Simulation summary

TiTaN (P4/mmm)
functional: r2SCAN
volume: 13 Å³ per atom

Nb$_{3}$P$_{6}$TeO$_{24}$ (R3)
functional: r2SCAN
magnetic moment: 0.0 μB per atom

Fe3Sn (Pm-3m)
functional: r2SCAN
site moments (Fe): 2.81 μB
site moments (Sn): -0.12 μB
observed: Fe3Sn (P63/mmc): ordered moment = 2.2 μB (for Fe, saturation magnetisation)

WNi$_{6}$Sb (Pmm2)
functional: r2SCAN
electrons per atom (filled shells, Sb 5p): 3.6
band centre from the Fermi level (filled shells, Sb 5p): -5.52 eV